Q: What does PBEsol give for O₅SnW (Amm2, No. 38)?
A: The atomic volume is 14 Å³ per atom.

Task: estimate the LDA result for MoC (P3m1) (-1.5% biaxial strain in the (0001) plane).
Answer: atomic volume 11 Å³ per atom

When Fe (Im-3m) is measured, the volume is 11.78 Å³/atom (diffraction).
Q: What does PBE give for Fe (I4/mmm, No. 139)?
A: The atomic volume is 11 Å³ per atom.

Task: estimate the PBE result for HfN₇Ti₆ (C2/m, No. 12) (-1.6% uniaxial strain along [001]).
Answer: atomic volume 10 Å³ per atom

Q: What does SevenNet-0 (machine-learned potential) give for CGeSiSn (Pmm2, No. 25) (remark: doubtful: it relaxed to a cell whose proportions differ from the given one's by over 8%)?
A: The atomic volume is 18 Å³ per atom.

Task: estimate the PBE result for O₉SeW₂ (P4/mmm, No. 123).
Answer: atomic volume 14 Å³ per atom

Q: What does PET-OMat-S (machine-learned potential) give for ordered Hf₀.₂₅Zr₀.₂₅Ti₀.₅Si₂ (Amm2, No. 38) (+2% biaxial strain in the (001) plane)?
A: The atomic volume is 16 Å³ per atom.

Experiment gives unstrained MgO3Si (Pbca) a volume of 10.43 Å³/atom (diffraction).
Q: What does rigid-ion Morse (force field) give for HT-clinoenstatite MgO₃Si (+0.75% biaxial strain in the (001) plane)?
A: The atomic volume is 11 Å³ per atom.

Task: estimate the r²SCAN+D3(BJ) result for AlBN2 (Pmm2) (at 4 GPa).
Answer: atomic volume 11 Å³ per atom

Experimentally, BaMgGe (P4/nmm) has a volume of 28.42 Å³/atom (diffraction).
Q: What does vdW-DF-cx give for BaMgGe (F-43m)?
A: The atomic volume is 32 Å³ per atom.

Task: estimate the PBEsol result for O₄TaV (Cmc2₁, No. 36).
Answer: atomic volume 11 Å³ per atom

Task: estimate the Tersoff (force field) result for ordered Ge₀.₄Si₀.₆ (Cm, No. 8) (-1% biaxial strain in the (010) plane).
Answer: atomic volume 21 Å³ per atom

Q: What does PBE give for TiVC2 (Pmmm)?
A: The atomic volume is 10 Å³ per atom.

Q: What does PBE give for AlMo₂Re₂Zn (Cm, No. 8) (+3.6% biaxial strain in the (100) plane)?
A: The atomic volume is 16 Å³ per atom.

Task: estimate the PET-OMAD-S (machine-learned potential) result for O₆Pb₂SnTi (Amm2, No. 38) (-0.5% biaxial strain in the (001) plane).
Answer: atomic volume 13 Å³ per atom

Measurements on AuGeLa (P63mc) find a volume of 23.45 Å³/atom (diffraction).
Task: estimate the MACE-MPA-0 (machine-learned potential) result for AuGeLa (P6₃mc, No. 186).
Answer: atomic volume 24 Å³ per atom

Task: estimate the PBE result for Al₅Cu₃ (Pm, No. 6).
Answer: atomic volume 14 Å³ per atom

Experiment gives unstrained Ti (P63/mmc) a volume of 17.66 Å³/atom (diffraction).
Q: What does EAM (force field) give for Ti (Fm-3m) (-1.5% biaxial strain in the (110) plane)?
A: The atomic volume is 18 Å³ per atom.

Experimentally, La (Fm-3m) has a volume of 37.13 Å³/atom (diffraction).
Q: What does r2SCAN give for bcc La?
A: The atomic volume is 39 Å³ per atom.

Task: estimate the PW91 result for InScAl2N4 (P-42m).
Answer: atomic volume 13 Å³ per atom

Q: What does PBE give for Al₂O₆PbTi (P4/mmm, No. 123) (at 2.5 GPa)?
A: The atomic volume is 10 Å³ per atom.

Q: What does r2SCAN give for C₄MoNbTi₂ (P2/m, No. 10)?
A: The atomic volume is 10 Å³ per atom.

Experimentally, BaTiO3 (Pm-3m) has a volume of 13.14 Å³/atom (298 K, diffraction).
Task: estimate the LDA result for cubic BaTiO3 (Pm-3m).
Answer: atomic volume 12 Å³ per atom

Task: estimate the PBE result for N₂Nb₃ (R3̄m, No. 166) (+1% biaxial strain in the (0001) plane).
Answer: atomic volume 13 Å³ per atom